Calculations on monoclinic NaH₄PO₅ [P2₁/m] with SevenNet-0+D3(BJ) (machine-learned potential) yield an atomic volume of 9.5 Å^3/atom. With AM05, we obtain for LuBiV2O8 [I-4] a hole effective mass (harmonic mean over directions) of 1.451 m₀. Calculations on a nanosheet of rhombohedral GeSb₂Se₄ [R3m] (2-layer-thick film) with rev-vdW-DF2 (remark: doubtful) yield a workfunction of 4.66 eV. With PBE+D3(BJ), we obtain for P substituting for S in 2H-MoSSe [P63mc] (under +1.5% of biaxial strain in the (0001) plane, 1 in 8) a computed largest gap near E_F of 0.294 eV and a computed highest occupied to lowest unoccupied eigenvalue gap of 0.000 eV. When MoSSe (P3m1) is measured, the optical gap is 1.68 eV (film, 1 layer, photoluminescence).